{"compound": "GdMnSi", "space_group": "P4/nmm, #129", "system": "-0.5% biaxial strain in the (100) plane", "method": "PET-OMat-S (machine-learned potential)", "mean atomic volume [Å^3/atom]": 18.5}
{"compound": "Cd8Pb", "space_group": "I4/mmm, #139", "method": "r2SCAN", "mean atomic volume [Å^3/atom]": 23.0}
{"compound": "Ga2SeSi", "space_group": "Fdd2, #43", "method": "MACE-MPA-0 (machine-learned potential)", "mean atomic volume [Å^3/atom]": 23.6}
{"compound": "Al2As3In3N2", "space_group": "R3m, #160", "system": "+2.4% biaxial strain in the (0001) plane", "method": "SevenNet-0 (machine-learned potential)", "mean atomic volume [Å^3/atom]": 22.0}
{"compound": "ordered Ge0.5Si0.5O2", "space_group": "Cc, #9", "method": "MACE-MPA-0 (machine-learned potential)", "mean atomic volume [Å^3/atom]": 19.1}
{"compound": "Au (gold)", "system": "+1.5% biaxial strain in the (111) plane", "method": "PBEsol", "mean atomic volume [Å^3/atom]": 17.5, "experiment": "unstrained Au (Fm-3m): volume = 16.96 Å³/atom (diffraction)"}
{"compound": "Ba2NbO6Ti", "space_group": "P4/mmm, #123", "method": "LDA", "mean atomic volume [Å^3/atom]": 12.9}
{"compound": "PdF2-type nickel difluoride", "space_group": "Pa-3, #205", "system": "spins parallel", "method": "r²SCAN+rVV10", "mean atomic volume [Å^3/atom]": 9.9, "experiment": "NiF2 (P42/mnm): volume = 11.11 Å³/atom (diffraction)"}